{"compound": "neptunium palladium arsenide NpPdAs", "space_group": "P6_3/mmc", "method": "DFT (r2SCAN)", "density ρ [g/cm³]": 10.99, "energy above the convex hull of competing phases [meV per atom]": -82, "cohesive energy (E_coh) [eV per atom]": 4.90, "density of states at the Fermi level [per eV per atom]": 0.14}
{"compound": "cesium niobium nitride CsNbN2", "space_group": "P4_12_12", "method": "DFT (PBE)", "density ρ [g/cm³]": 4.83, "energy above the convex hull of competing phases [meV per atom]": -172, "cohesive energy (E_coh) [eV per atom]": 5.38}
{"compound": "Mn3FeSb4", "space_group": "Cmce", "system": "transition: Curie", "method": "PBE force theorem, Monte Carlo", "T_C from force-theorem J_ij [K]": 348}
{"compound": "Fe3Ge2Sb", "space_group": "P6/mmm", "method": "DFT (r2SCAN)", "heat of formation [eV per atom]": 0.1}
{"compound": "Cu3Au-type HfRh3", "method": "DFT (PBE)", "net spin moment [μB/atom]": 0.0}
{"compound": "As2CuFe2H2O10", "space_group": "P-1", "method": "r2SCAN+U", "heat of formation [eV per atom]": -1.4}
{"compound": "NaBaSb", "space_group": "P-62m", "method": "DFT (r2SCAN)", "net spin moment [μB/atom]": 0.0}
{"compound": "K2VAsO5", "space_group": "Pma2", "method": "DFT (r2SCAN)", "volume [Å³ per atom]": 17}
{"compound": "CsF3OV", "space_group": "P4mm", "method": "r2SCAN+rVV10", "density ρ [g/cm³]": 4.34, "energy above the convex hull of competing phases [meV per atom]": 43, "cohesive energy (E_coh) [eV per atom]": 4.97}
{"compound": "magnesium iron chromium oxide MgFeCrO4", "space_group": "Cmc2_1", "method": "DFT (r2SCAN)", "largest atom-resolved magnetic moment [μ_B]": 3.82, "magnetization [T]": 0.00, "magnetic energy difference ΔE = E_other − E_FM (lowest-energy other order) [meV per magnetic atom]": -140}
{"compound": "strontium iron indium oxide Sr2FeInO5", "space_group": "Ima2", "method": "r2SCANh", "net spin moment [μB/atom]": 0.0}
{"compound": "ThCo3Zn2", "space_group": "P6/mmm", "method": "DFT (r2SCAN)", "heat of formation [eV per atom]": -0.1}
{"compound": "BFS", "space_group": "P3m1", "method": "rev-vdW-DF2", "net spin moment [μB/atom]": 0.0}
{"compound": "iron carbide Fe8C", "space_group": "I4/mmm", "method": "DFT (r2SCAN)", "density ρ [g/cm³]": 7.58, "energy above the convex hull of competing phases [meV per atom]": 54, "cohesive energy (E_coh) [eV per atom]": 4.94, "density of states at the Fermi level [per eV per atom]": 0.46}
{"compound": "cesium lead cadmium telluride Cs2PbCdTe4", "space_group": "I-42m", "method": "r2SCAN+rVV10", "heat of formation [eV per atom]": -0.7}
{"compound": "iron vanadium oxide Fe3V5O12", "space_group": "P1", "method": "r2SCAN+U", "net spin moment [μB/atom]": 0.2}
{"compound": "O4SiTh", "space_group": "I4_1/a", "method": "DD-r2SCANH with spin-orbit coupling", "DD-r2SCANH minimum direct gap minus fundamental gap [eV]": 0.10}
{"compound": "lanthanum tin iodide La2SnI2", "space_group": "P-3m1", "method": "DFT (r2SCAN)", "volume [Å³ per atom]": 42}
{"compound": "cesium thallium fluoride CsTl4F5", "space_group": "I-4", "method": "DFT (r2SCAN)", "density ρ [g/cm³]": 7.50}
{"compound": "intermetallic ThPt2", "space_group": "Cmcm", "experiment": "ThPt2 (I4/mmm): band gap 0 eV (metallic, no gap)", "method": "DFT (r2SCAN)", "calculated band gap [eV]": 0.0}
{"compound": "zirconium tantalum sulfide ZrTaS3", "space_group": "P6_322", "method": "DFT (r2SCAN)", "net spin moment [μB/atom]": 0.0}
{"compound": "intermetallic Ru2Be", "space_group": "Fddd", "method": "DFT (LDA)", "heat of formation [eV per atom]": -0.1}
{"compound": "platinum oxide PtO2", "space_group": "Pa-3", "experiment": "PtO2 (P-3m1): density 10.2 g/cm³", "method": "r2SCAN+rVV10", "density ρ [g/cm³]": 12.78, "energy above the convex hull of competing phases [meV per atom]": 38, "cohesive energy (E_coh) [eV per atom]": 4.57}
{"compound": "cesium silver sulfide CsAg3S2", "space_group": "P-3m1", "method": "hybrid DFT (HSE06)", "calculated band gap [eV]": 2.9}